Simulation summary

DFT-PBEsol gives rosiaite (PbSb2O6) (ε_biax = +2.4% in the (10-10) plane) a static εr of 21.2.
DFT-PBE gives ordered Ga0.75Al0.25N [No. 156] (under uniaxial strain of -2.25% in the [0001] direction, other dimensions fixed) a static εr of 9.9.
DFT-PBE predicts that K2NaCl3 [No. 164] (ε_biax = -2.4% in the (0001) plane) has a static εr of 5.7.
DFT-PBEsol gives rutile HfO2 [No. 136] a static εr of 26.1. Measurements on HfO2 (phase not stated) find a static permittivity of 21 (approximate value).
DFT-PBE predicts that 4H-ZnS has a static εr of 9.3. Measurements on ZnS (F-43m) find a static permittivity of 8.9 (300 K, oscillator fit to infrared reflectivity).
DFT-PBEsol gives Sc2O2S [P63/mmc] (+1% uniaxial strain along [1-100]) a static εr of 17.1.
DFT-PBEsol predicts that rhombohedral BaTiO3 [R3m] has a static εr of 49.2. In experiments on it, the static permittivity is 500 (trigonal perovskite, 173 to 203 K, approximate, below 100 MHz).
DFT-PBEsol predicts that rock-salt CsCl (ε_[110] = +1%, uniaxial) has a static εr of 6.1. As measured, unstrained CsCl (Pm-3m) has a static permittivity of 7.2 (table mostly at 300 K).
DFT-PBEsol predicts that SiGe2N4 [I-42d] (-1.5% biaxial strain in the (001) plane, other dimensions held) has a static εr of 11.2.
DFT-PBEsol predicts that ScGaGeSiO7 [No. 1] (ε_biax = -3% in the (001) plane) has a static εr of 11.9.
DFT-PBE predicts that cubic diamond (C) (ε_biax = -0.75% in the (111) plane) has a static εr of 5.8. As measured, unstrained C (diamond, Fd-3m) has a static permittivity of 5.5 (298 K).
DFT-PBEsol gives KSe [No. 189] (same cell size and shape as KTe) (remark: doubtful) a static εr of 10.0.
DFT-PBEsol gives HfSiO4 [Cmmm] (+4.5% shear strain between [010] and [100]) a static εr of 21.8. In the lab, unstrained HfSiO4 (I41/amd) shows a static permittivity of 9.71 (powder, LCR meter at 1 MHz).
DFT-PBE predicts that NaSnP [No. 186] (ε_biax = +3% in the (10-10) plane) (remark: doubtful) has a static εr of 17.4.
DFT-PBEsol gives YTlS2 [P63/mmc] a static εr of 22.2.
DFT-PBEsol predicts that ZrSiC2 [No. 160] (remark: doubtful) has a static εr of 20.7.